TbMnSb₂ (P4/nmm), -1.2% biaxial strain in the (001) plane; DFT-PBEsol; volume per atom 22.0 Å³/atom
SnGe3Te4 (Pmmm), at 2 GPa; DFT (LDA); volume per atom 26.1 Å³/atom
Ti₅Ga (Cmmm); MACE-MPA-0 (machine-learned potential); volume per atom 16.7 Å³/atom
Zr3InN (Pm-3m), -3% uniaxial strain along [001]; PET-OMat-S (machine-learned potential); volume per atom 18.4 Å³/atom
WMoS4 (Pmma); rev-vdW-DF2; volume per atom 18.0 Å³/atom
Ga2SSe2 (C2/m); DFT-PBEsol; volume per atom 21.2 Å³/atom
alpha-nitrogen (N); DFT (LDA); volume per atom 16.8 Å³/atom
Hg₂Cd₆S₇Se (P3m1), -1% biaxial strain in the (11-20) plane; DFT-HSE06; volume per atom 25.9 Å³/atom
In₅AlN₄Sb₂ (P3m1); DFT-HSE06; volume per atom 19.0 Å³/atom
Sc₄CoCu₃ (P4/mmm), -1.2% biaxial strain in the (001) plane; DFT (LDA); volume per atom 15.3 Å³/atom
Sc₃Co₂Zn (P4/mmm), spins ferromagnetic; DFT-PBEsol; volume per atom 15.7 Å³/atom
CaCoF5 (Immm); DFT-r2SCAN; volume per atom 14.5 Å³/atom
MoNbS₄ (Pmmn); r2SCAN+D3(BJ); volume per atom 18.7 Å³/atom
CoNi₅S₈ (F4̄3m); DFT-r2SCAN; volume per atom 14.6 Å³/atom
wurtzite HgS (P63mc); AM05; volume per atom 26.0 Å³/atom [experiment: HgS (F-43m): volume = 25.05 Å³/atom (diffraction)]
Ta₃Pd (Cmmm); PET-OMat-S (machine-learned potential); volume per atom 17.4 Å³/atom
YAu2GaAl (P4/nmm); PET-MAD-S 1.6 (machine-learned potential); volume per atom 19.4 Å³/atom
MoP (P6₃/mmc), -2% biaxial strain in the (0001) plane; DFT-PBEsol; volume per atom 13.8 Å³/atom [experiment: unstrained MoP (P-6m2): volume = 14.35 Å³/atom (diffraction)]
SrNiPb₃ (I4mm); DFT-r2SCAN; volume per atom 27.3 Å³/atom
La5Zn3 (P63/mcm); SevenNet-0 (machine-learned potential); volume per atom 30.2 Å³/atom
Bi₂Te₃ (P3̄m1), +2% biaxial strain in the (0001) plane; GFN1-xTB (tight binding); volume per atom 30.7 Å³/atom [experiment: unstrained Bi2Te3 (R-3m): volume = 33.87 Å³/atom (diffraction)]
AuSbO₂ (R3̄m); SevenNet-l3i5 (machine-learned potential); volume per atom 15.6 Å³/atom
PuPt3 (Pm-3m); HSE12s (remark: doubtful); volume per atom 17.5 Å³/atom [experiment: volume = 17.29 Å³/atom (diffraction)]
Li₁₄P₂N₆O₃ (P3̄), -2.4% biaxial strain in the (0001) plane; DFT-r2SCAN; volume per atom 8.4 Å³/atom
Fe₃IrSi₄ (R3); DFT-PBEsol; volume per atom 11.4 Å³/atom
YZr₄TiGe₄ (P4/m); HISS+SOC; volume per atom 19.4 Å³/atom
VCo3 (P63/mmc), -1% biaxial strain in the (10-10) plane; r2SCAN+rVV10; volume per atom 10.3 Å³/atom [experiment: unstrained VCo3 (P6/mmm): volume = 11.21 Å³/atom (diffraction)]
V₂GaC (P6₃/mmc), +2.4% biaxial strain in the (10-10) plane; DFT-r2SCAN; volume per atom 12.2 Å³/atom
CaIrO3 (P6322), +1% biaxial strain in the (0001) plane; DFT-PBEsol; volume per atom 13.6 Å³/atom [experiment: unstrained CaIrO3 (Cmcm): volume = 11.31 Å³/atom (293 K, diffraction)]
C18H10Te4 (P-1); HSE06+D3(BJ); volume per atom 12.6 Å³/atom
La4SnAsTe2 (P2/m); r2SCAN+rVV10; volume per atom 33.3 Å³/atom
Cr3Si-type V₃Ge; HSE12; volume per atom 13.1 Å³/atom [experiment: volume = 13.69 Å³/atom (diffraction)]